First-principles data

Q: What does DFT (r2SCAN) give for orthorhombic Hf2AlN3 (Immm, no. 71) (at a pressure of 12 GPa)?
A: The density of states within about 0.2 eV of the Fermi level is 0.207 states/eV per atom.

Q: What does PET-MAD-S 1.6 (machine-learned potential) give for A15 Nb3Pb (Pm-3n)?
A: The volume is 19.3 Å³/atom.
Experiment gives Nb3Pb (Pm-3n) a volume of 18.30 Å³/atom (diffraction).

Q: What does AM05 give for monoclinic ZrPdTe2S2 (P2/m, no. 10) (remark: doubtful: it includes the strain energy of another functional's geometry)?
A: The formation energy is -0.58 eV/atom.

Q: What does DFT (LDA) give for rhombohedral MoCoSi4 (R-3m, no. 166)?
A: The density of states within about 0.2 eV of the Fermi level is 0.419 states/eV per atom.

Task: estimate the DFT (r2SCAN) result for rhombohedral Mn2PCl (R-3m, no. 166) (remark: not the ground state; doubtful: it includes the strain energy of another functional's geometry).
Answer: formation energy -0.45 eV/atom

Q: What does vdW-DF-C09 give for cubic AlN (F-43m, no. 216) (-2% equibiaxial strain in (111))?
A: The energy relative to the unstrained cell is 13.15 meV/atom and the mean in-plane stress, positive in tension is -10.23 GPa.

Task: estimate the DFT (r2SCAN) result for tetragonal KTi2CP (P4mm, no. 99).
Answer: volume 22.1 Å³/atom

Q: What does DFT (LDA) give for orthorhombic NbAg5Sn2 (Pmm2, no. 25)?
A: The density of states within about 0.2 eV of the Fermi level is 0.546 states/eV per atom.

Q: What does DFT (r2SCAN) give for monoclinic SnSSe (C2/m, no. 12) (uniaxially strained by +2% along [010])?
A: The calculated smallest direct gap is 1.138 eV.

Task: estimate the DFT-PBE result for trigonal ZrSiC2 (P3m1, no. 156) (remark: doubtful).
Answer: static dielectric constant 23.0

Task: estimate the PBE+D3(BJ) result for hexagonal FeB3N4 (P-6m2, no. 187) (remark: doubtful).
Answer: formation energy -0.31 eV/atom

Q: What does PET-OMat-S (machine-learned potential) give for Ta (Im-3m)?
A: The shear modulus (Hill average) is 34.41 GPa, the Young's modulus (Hill average) is 97.27 GPa, the elastic constant C11 is 226.2 GPa, the elastic constant C12 is 167.9 GPa and the elastic constant C44 is 38.42 GPa.
In the lab, Ta (Im-3m) shows a shear modulus of 69.2 GPa (bcc, polycrystal, 298 K), a Young's modulus of 186 GPa (body-centered cubic, 298 K), a C11 of 267 GPa (bcc), a C12 of 161 GPa (bcc) and a C44 of 82.5 GPa (at 25 °C, by ultrasonic pulse superposition, on a single crystal).

Q: What does DFT (LDA) give for a free-standing 2D crystal of SnAsSe3 (uniaxial strain ε_yy = +1.2%, y in-plane and ⊥ shortest lattice vector)?
A: The calculated band gap is 0.61 eV.

Task: estimate the DFT-PBEsol result for PdAuSn8 (C222) (+2% biaxial strain in the (001) plane).
Answer: mean in-plane stress, positive in tension 1.906 GPa

Q: What does r²SCAN+D4 give for trigonal ordered In0.5Ga0.5Sb (P3m1, no. 156) (remark: doubtful: it includes the strain energy of another functional's geometry)?
A: The formation energy is -0.18 eV/atom.

Q: What does DFT (r2SCAN) give for orthorhombic BiPb2TaO6 (Pmm2, no. 25)?
A: The formation energy is -1.86 eV/atom.

Q: What does DFT-PBEsol give for trigonal Cd3Zn3S5Se (P3m1, no. 156) (uniaxially strained by +2% along [11-20])?
A: The mean transverse strain is -0.667 %.

Task: estimate the PET-OMat-S (machine-learned potential) result for tetragonal Ti2CN (P4/mmm, no. 123).
Answer: volume 9.9 Å³/atom

Task: estimate the DFT-PBE result for rhombohedral PbB2GeO6 (R-3, no. 148) (-1% equibiaxial strain in (0001)).
Answer: lattice constant a 4.797 Å, lattice constant c 17.07 Å, density 5.819 g/cm³, mean distance to the nearest neighbour 1.556 Å, shortest distance from B to its first shell of neighbours 1.383 Å and longest distance from B to its first shell of neighbours 1.383 Å

Task: estimate the HSE06@PBE result for beta-SnSe.
Answer: calculated smallest direct gap 0.645 eV
Measurements on SnSe (orthorhombic, Pnma) find a smallest direct gap of 1.2 eV (300 K).

Q: What does hybrid DFT (HSE06) give for demicheleite-(Cl) (BiSCl) (at a pressure of 6 GPa)?
A: The calculated smallest direct gap is 2.431 eV.
As measured, BiSCl (Pnma) at ambient pressure has a band gap of 1.9 eV (powder).

Task: estimate the HSE06@PBE result for tetragonal CsN3 (P4/mmm, no. 123).
Answer: calculated band gap 4.93 eV

Task: estimate the RPBE result for rocksalt VC (Fm-3m, no. 225) (+1.6% equibiaxial strain in (001)).
Answer: volume 9.4 Å³/atom
Experiment gives unstrained VC (Fm-3m) a volume of 9.14 Å³/atom (diffraction).

Task: estimate the PBE+rVV10L result for trigonal Cd2FeClBr5 (P3m1, no. 156).
Answer: net magnetic moment 0.44 μB/atom